- SiO2 (P6222, No. 180), uniaxial [0001] strain of -1.6%: DFT-LDA volume 13.6 Å3/atom [experiment: unstrained SiO2 (P6222): volume 13.23 Å³/atom (diffraction)]